Computed values

1. TaHfCSi (R3m, #160): SCAN D(E) averaged from about 0.2 eV below to about 0.2 eV above EF 0.603 states/eV per atom, average Fermi velocity 4.240 10⁵ m/s
2. GaAlP2 (P-4m2, #115): PBEsol volume per atom 20.3 Å³/atom
3. InPGe (P63/mmc, #194): PBE (remark: doubtful) D(E) averaged from about 0.2 eV below to about 0.2 eV above EF 0.484 states/eV per atom
4. AlGa2B3N6 (P-6, #174): HSEsol calculated lowest direct band-gap energy E_dir 3.791 eV
5. MoW2Si6 (Fmmm, #69), +0.75% axial strain in the [001] direction: PBEsol (remark: doubtful) D(E) averaged from about 0.2 eV below to about 0.2 eV above EF 0.080 states/eV per atom
6. SnBaS2 (P21/c, #14), -1% axial strain in the [010] direction: MACE-MPA-0 (machine-learned potential) strain energy per atom 0.328 meV atom⁻¹, σ (uniaxial, tension positive) -0.346 GPa
7. SnHfMg4Si2N8 (P1, #1): PBE crystallographic density Dx 4.719 g/cc, mean nearest-neighbour distance 1.916 Å, unit-cell parameter a 5.109 Å, b 5.719 Å, c 6.776 Å, ⟨d⟩ from the Hf site to its 4 NNs 2.054 Å
8. CdHgS2 (Cm, #8), cell parameters taken from HgZnS2: PBE electron effective mass 0.07 m0
9. AgCu4CoSn2 (R3m): r2SCAN D(E) averaged from about 0.2 eV below to about 0.2 eV above EF 0.446 states/eV per atom
10. cubic perovskite lead hafnate: optB88-vdW isotropic Poisson ratio (VRH) 0.268, polycrystalline longitudinal sound velocity 5.401 km/s, transverse acoustic velocity vT in polycrystalline form 3.039 km/s, Debye temperature from elastic constants 416.2 K
11. NbBiPb2O6 (I4/m, #87): PBEsol ΔHf -1.72 eV atom⁻¹
12. cubic lanthanum oxyfluoride (F-43m, #216): HSE06@PBE calculated band gap Eg 7.23 eV
13. ZrP (Fm-3m): r2SCAN (remark: without LO-TO splitting) highest Γ-point phonon frequency 313 cm⁻¹
14. Cd5S2Se2Te (I-4m2, #119), -1.5% axial strain in the [001] direction: PET-OMat-S (machine-learned potential) volume per atom 29.4 Å³/atom
15. wurtzite magnesium telluride (P63mc, #186), -4.5% (0001) biaxial strain, out-of-plane dimension fixed: PBEsol (remark: without LO-TO splitting) highest Γ-point phonon frequency 301 cm⁻¹
16. Al3PAs2 (I-4m2, #119), +1.5% axial strain in the [100] direction: LDA static εr 11.2
17. GaInSe2 (R3m, #160), +1.5% axial strain in the [1-100] direction: PBE0@PBE (remark: doubtful: a single step from semilocal orbitals may not be sound here) calculated lowest direct band-gap energy E_dir 1.389 eV
18. ScAlN2 (P4/mmm): PBEsol volume per atom 9.9 Å³/atom
19. FeNi (Pm-3m, #221): r2SCAN (remark: doubtful) average Fermi velocity 2.902 10⁵ m/s
20. IrAl2 (P4/mmm, #123): SCAN calculated band gap Eg 0.00 eV
21. TaBiCa2O6 (P4/mmm, #123), cell parameters taken from Sr2BiTaO6: PBE (remark: doubtful) D(E) averaged from about 0.2 eV below to about 0.2 eV above EF 0.111 states/eV per atom
22. Zn5Hg2S6Te (R3m, #160), ε_biax = +2% in the (0001) plane: r²SCAN+D3(BJ) volume per atom 22.8 Å³/atom
23. Pb2ZrTiO6 (Pmm2), started as Pmm2: r2SCAN calculated band gap Eg 2.70 eV
24. Na2CuF4 (P21/c): PBE volume per atom 12.9 Å³/atom; vs experimental value: volume 12.26 Å³/atom (diffraction)
25. Hf3Cu4Ge2 (P-62m), +1.2% uniaxial strain along [11-20]: LDA volume per atom 14.8 Å³/atom
26. Ge2STe (P4/mmm, #123): PBE (remark: without LO-TO splitting) highest Γ-point phonon frequency 106 cm⁻¹
27. MnPSe3 (R-3), +1.5% shear strain between [11-20] and [1-100]: LDA (remark: doubtful) directionally averaged hole effective mass (harmonic mean) 1.202 m0
28. cubic barium stannate, optimization started from an orthorhombic Pmmm cell: PBE calculated lowest direct band-gap energy E_dir 1.012 eV; vs experimental value: smallest direct gap 3.57 eV (cubic perovskite, single crystal, 300 K, STEM-EELS)
29. Pt2VSe4Te2 (P-3m1, #164), at 4 GPa: PBE+D3(BJ) D(E) averaged from about 0.2 eV below to about 0.2 eV above EF 0.471 states/eV per atom, DOS spin polarization near EF 67.28 %, largest local spin magnetic moment μ_spin 1.655 μB
30. LiInO2 (lithium indium oxide) (R-3m, #166): MACE-MPA-0 (machine-learned potential) compression modulus 94 GPa
31. SrBaP4O12 (P2/m, #10), strained +2.25% in shear between [100] and [010]: optB88-vdW calculated band gap Eg 5.08 eV
32. Ti2YKO6 (Amm2, #38): SevenNet-l3i5 (machine-learned potential) (remark: without LO-TO splitting) highest Γ-point phonon frequency 750 cm⁻¹